Simulation summary

formula  space group  system  observed  theory  remark  result
NiSn4  I4/mmm  +1.2% biaxial strain in the (001) plane  -  HSE06  without LO-TO splitting  highest optical phonon frequency at Γ 162 1/cm
Pb4GeCSn2  R3m  -  -  rev-vdW-DF2  -  mean atomic volume 34 Å^3/atom
HfTiO4  I4_1md  -  -  r2SCAN  -  mean atomic volume 11 Å^3/atom
Ga2CS  I-42d  -  -  r2SCAN  -  D_calc 4.830 g/cm³
antiperovskite Gd3AlC  -  -3.6% biaxial strain in the (001) plane, other dimensions held  -  r2SCAN  -  near-Fermi-level density of states (DOS, window half-width ≈ 0.2 eV) 0.437 states/eV per atom; electron spin polarization in an energy window around EF -16.55 %; highest spin magnetic moment among all atomic sites 7.023 Bohr magnetons; energy relative to the unstrained structure 39.71 meV/atom; average of the two in-plane principal stresses (tension taken as positive) -7.973 GPa
L10 FePt  P4/mmm  -  net moment 1.7 μB/atom  HSE06  -  magnetization M 1.9 μ_B/atom
Pd4ZnGaP  P4/mmm  -  -  r2SCAN  -  mean atomic volume 15 Å^3/atom
Tl3VS4  I-43m  -  volume 26.41 Å³/atom (diffraction)  SCAN0  -  mean atomic volume 27 Å^3/atom
CaTiCu2Ge  I-4m2  -  -  PET-OMat-S (machine-learned potential)  -  bulk modulus B0 81 GPa
tetragonal double perovskite Sr2ZnWO6  -  -  -  HSE06  -  calculated bandgap energy 4.7 eV
TiP2O6F2  P-3m1  +1.5% biaxial strain in the (0001) plane, other dimensions held  -  rVV10  without LO-TO splitting  highest optical phonon frequency at Γ 1081 1/cm
KNaPbHgCl6  R3  -  -  vdW-DF2  -  directional harmonic mean hole mass ⟨1/mh*⟩⁻¹ 1.609 m0; maximum zone-centre vibrational frequency of the computational cell 220.2 1/cm; ΔE_mix vs. R3 K2PbHgCl6 and R3 Na2PbHgCl6 5.277 meV/atom
TiCu2Sb  P4/mmm  -  -  r2SCAN  -  mean atomic volume 15 Å^3/atom
K2BaO2  P-3m1  -  -  MACE-MPA-0 (machine-learned potential)  -  lowest zone-center optical phonon frequency (negative if imaginary) 58.33 1/cm
BaAs2Bi  C2/m  -  -  PET-OMAD-S (machine-learned potential)  without LO-TO splitting  highest optical phonon frequency at Γ 220 1/cm
HfNb3O6  R-3  -  -  PBEsol  -  formation energy from the elements -2.7 eV atom⁻¹
PdAl2  Fm-3m  -  -  MACE-MPA-0 (machine-learned potential)  without LO-TO splitting  highest optical phonon frequency at Γ 277 1/cm
CuGeNO  Pmc2_1  -  -  PBEsol  -  Voigt–Reuss–Hill shear modulus 44.32 GPa; polycrystalline Young's modulus (Hill) 111.2 GPa; ν (Hill average) 0.254; speed of sound (longitudinal, polycrystalline) 5.058 km s⁻¹; S-wave velocity of the polycrystalline material 2.904 km s⁻¹; Debye temperature from elastic constants 407.1 K
MgZn2SSe2  I-4m2  -  -  PET-OMAD-S (machine-learned potential)  -  Voigt–Reuss–Hill shear modulus 22.38 GPa; polycrystalline Young's modulus (Hill) 59.69 GPa; C11 99.51 GPa; C12 28.83 GPa; C13 49.86 GPa; C33 82.38 GPa
ilmenite NiTiO3  -  +3% uniaxial strain along [1-100]  unstrained NiTiO3 (R-3): highest zone-centre phonon 705 cm⁻¹ (powder, Raman spectroscopy)  PET-OMat-S (machine-learned potential)  not the ground state; without LO-TO splitting  highest optical phonon frequency at Γ 675 1/cm
In3Ga2AlSb6  P3m1  -  -  LDA  -  mean atomic volume 31 Å^3/atom
NbGa  Cmmm  -  -  RPA@r2SCAN  -  formation energy from the elements -0.3 eV atom⁻¹
YHfPt4Ga2  P-6m2  -  -  HSE06  doubtful: it includes the strain energy of another functional's geometry  formation energy from the elements -1.2 eV atom⁻¹
B4P3Sb  P3m1  -0.5% uniaxial strain along [1-100]  -  GFN1-xTB (tight binding)  -  calculated lowest direct band-gap energy E_dir 1.495 eV
Ba2GeTe2F2  P-4m2  -  -  PBEsol+SOC  -  lowest zone-center optical phonon frequency (negative if imaginary) 35.67 1/cm
Sr2CdPbS4  P2/m  -  -  rev-vdW-DF2  -  directional harmonic mean hole mass ⟨1/mh*⟩⁻¹ 0.566 m0
LaFe2  Fd-3m  -  -  rVV10+U  -  magnetization M 1.2 μ_B/atom
VTiGe4  C2/m  -  -  PBEsol  -  near-Fermi-level density of states (DOS, window half-width ≈ 0.2 eV) 0.564 states/eV per atom; Voigt–Reuss–Hill shear modulus 91.50 GPa; polycrystalline Young's modulus (Hill) 223.0 GPa; ν (Hill average) 0.218; speed of sound (longitudinal, polycrystalline) 5.945 km s⁻¹; S-wave velocity of the polycrystalline material 3.568 km s⁻¹
Sn2S3Se  P-1  -0.8% biaxial strain in the (100) plane  -  r2SCAN+D3(BJ)  -  maximum first-shell bond length around selenium 2.677 Å; strain along the (100) plane normal 0.566 %
AlVO4  F-43m  -  -  OFR2  -  formation energy from the elements -2.6 eV atom⁻¹
In2CoNiSb2  R3m  -0.5% biaxial strain in the (10-10) plane  -  r2SCAN+rVV10  -  mean atomic volume 19 Å^3/atom
Sc2FeCuCo4C2  I4/mmm  -  -  r2SCAN  doubtful: the cells may be in different spin or electronic states, so their differences needn't come from the stated change  near-Fermi-level density of states (DOS, window half-width ≈ 0.4 eV) 0.577 states/eV per atom; maximum zone-centre vibrational frequency of the computational cell 706.0 1/cm